Calculated properties

fluorite-type NiSi2 (-0.75% [110] uniaxial strain) was studied in GFN1-xTB (tight binding), where its lowest optical phonon frequency at Γ (imaginary shown as negative) equals 144.9 cm^-1.

Within r2SCAN, Zn2CdSe3 (space group Cmc21) (on the lattice of Zn2CdS3) is found to have a conduction-band effective mass of 0.14 m_e.

Within rigid-ion Morse (force field), B4 MgO is found to have a modulus of rigidity (Hill average) of 28.03 GPa, a Hill Young's modulus E_H of 77.79 GPa and an E − E_rocksalt of 135.4 meV per atom. In the lab, MgO (Fm-3m) shows a Young's modulus of 305 GPa (polycrystal, fully dense). In the lab, MgO (periclase, Fm-3m) shows a shear modulus of 130 GPa (298 K).

TiWCoAl3 (space group No. 38) was studied in r2SCAN, where its DOS near E_F (about ±0.2 eV) equals 0.536 states/eV per atom, its spin polarization around the Fermi energy equals -18.29 % and its maximum local spin moment equals 1.348 μB.

Within PBE0@PBE, a 2D slab of Pb2SSe (biaxial in-plane strain ε = +0.75%) is found to have a theoretical direct band gap of 2.360 eV.

Eu3Ir4Pb4 (space group No. 217) was studied in PBE+U, where its ΔH_f equals -0.17 eV atom⁻¹.

A 2D slab of AlSe (uniaxially strained by -0.75% along a shortest lattice vector) was studied in PBEsol, where its electron affinity equals 3.56 eV.

alpha-Ga4GeO8 (space group No. 12) (biaxially strained by -2% in the (010) plane) was studied in GFN1-xTB (tight binding), where its mean atomic volume equals 11.2 A^3/atom. When unstrained Ga4GeO8 (C2/m) is measured, the volume is 10.84 Å³/atom (diffraction).

Within PBE, a 2D slab of WTe2 is found to have a valence band maximum below the vacuum level of 4.69 eV.

Within PBE, InAlNSb (space group R3m) (+3% shear strain between [0001] and [1-100]) (remark: doubtful) is found to have a mean carrier speed at the Fermi energy of 3.938 10⁵ m/s.

Within r²SCAN+rVV10, SnSiO4 (space group No. 109) (biaxially strained by +2.4% in the (001) plane) is found to have a theoretical E_g of 3.06 eV.

Within LDA, RbAgF3 (space group Pm-3m) (remark: without LO-TO splitting) is found to have a highest phonon wavenumber at q = 0 (without LO–TO splitting) of 478 cm^-1. When RbAgF3 (tetragonal distorted perovskite, I4/mcm) is measured, the highest zone-centre phonon is 477 cm⁻¹ (powder, 300 K, Raman).

TaNb2N3 (space group No. 8) (biaxially strained by +1.5% in the (001) plane) was studied in PBE, where its mean atomic volume equals 11.2 A^3/atom.

Within PBEsol, IrNi7Si4 (space group No. 164) is found to have a DOS near E_F (about ±0.4 eV) of 0.517 states/eV per atom.

Within PET-MAD-S 1.6+D3(BJ) (machine-learned potential), orthorhombic ZnGeN2 is found to have an E − E(R3m) of -189.9 meV per atom.

SnGeS2 (space group No. 26) was studied in HSE06@PBE, where its theoretical E_g equals 1.30 eV.

Sn3SiGe4 (space group No. 8) (biaxially strained by +1% in the (001) plane) was studied in PBEsol, where its strain-induced change in total energy equals 1.611 meV per atom and its mean in-plane stress σ_∥ (positive = tensile) equals 0.995 GPa.

Ta2O5 (space group No. 139) (pressure: 5 GPa) was studied in MACE-MPA-0 (machine-learned potential), where its mean atomic volume equals 18.3 A^3/atom. When Ta2O5 (Pmmm) at ambient pressure is measured, the volume is 12.73 Å³/atom (diffraction).

Within PBE, NbWMo2 (space group P2/m) (-2% biaxial strain in the (001) plane) is found to have a distance from Nb to its farthest first-shell neighbor of 2.838 angstrom and a strain along the (001) plane normal of 2.124 %.

Within rev-vdW-DF2, CuSe (space group No. 129) is found to have a mean atomic volume of 18.9 A^3/atom. In experiments on CuSe (P63/mmc), the volume is 19.31 Å³/atom (diffraction).

Mo2N (space group No. 166) was studied in PBE, where its theoretical E_g equals 0.00 eV. Measurements on Mo2N (phase not stated) find a band gap of 0 eV (a metal, no gap).

HfCrN2 (space group No. 187) was studied in PBE (remark: doubtful), where its mean carrier speed at the Fermi energy equals 2.793 10⁵ m/s.

Mn3O4 (space group Fdd2) was studied in PBE+U, where its total magnetic moment per atom equals 0.00 μ_B/atom. Experiment gives Mn3O4 (I41/amd) a net moment of 0.264 μB/atom (the net moment of a spiral magnetic structure, on a single crystal).

InAlP2 (space group No. 26) was studied in PBEsol, where its theoretical E_g equals 1.41 eV. Experimentally, Al0.5In0.5P (alloy, F-43m) has a smallest direct gap of 2.69 eV (film, 5 K).